Zn5Ge3O8 (Cm) was studied in rVV10, where its volume per atom equals 15 Å3/atom.
stishovite (SiO$_{2}$) (P4$_{2}$/mnm) was studied in GGA-PBE, where its volume per atom equals 8 Å3/atom. Experimentally, SiO2 (P42/mnm) has a volume of 7.75 Å³/atom (diffraction).
Within r²SCAN, Sr2HfZrO6 (Pmm2) (remark: doubtful) is found to have a volume per atom of 14 Å3/atom.
Y2InGaO6 (P-6m2) was studied in PET-OMAD-S (machine-learned potential), where its volume per atom equals 13 Å3/atom.
ordered InSb$_{0.25}$As$_{0.75}$ (P3m1) (+1.6% biaxial strain in the (0001) plane) was studied in TPSS, where its volume per atom equals 32 Å3/atom.
Within PET-OMat-S (machine-learned potential), LaHg$_{2}$ (P6/mmm) is found to have a volume per atom of 27 Å3/atom. When LaHg2 (P6/mmm) is measured, the volume is 25.83 Å³/atom (diffraction).
Within MACE-MPA-0 (machine-learned potential), TiVO4 (I-4m2) (at 4 GPa) is found to have a volume per atom of 11 Å3/atom.
Within SevenNet-0 (machine-learned potential), Pd$_{4}$Se (P$\bar{4}$2$_{1}$c) (+1% uniaxial strain along [001]) is found to have a volume per atom of 16 Å3/atom.
Within GGA-PBEsol, corundum-type Ga$_{2}$O$_{3}$ (-2% uniaxial strain along [0001]) is found to have a volume per atom of 10 Å3/atom. Experimentally, unstrained Ga2O3 (C2/m) has a volume of 10.44 Å³/atom (273 K, diffraction).
Ta$_{2}$TiSi$_{6}$ (C222) was studied in GGA-PBE, where its volume per atom equals 15 Å3/atom.
Ta$_{3}$TiSi$_{8}$ (C222) (-2.4% uniaxial strain along [010]) was studied in r²SCAN, where its volume per atom equals 14 Å3/atom.
Within GGA-PBEsol, SrZrPd4As2 (R-3m) (at 2 GPa) is found to have a volume per atom of 18 Å3/atom.